How well do first-principles methods describe BaCu(SeO3)2 (C2/c)?

Volume: calculated: r2SCAN+U 16.64 Å³/atom; r2SCAN 16.62 Å³/atom | experiment: 16.47 Å³/atom (diffraction)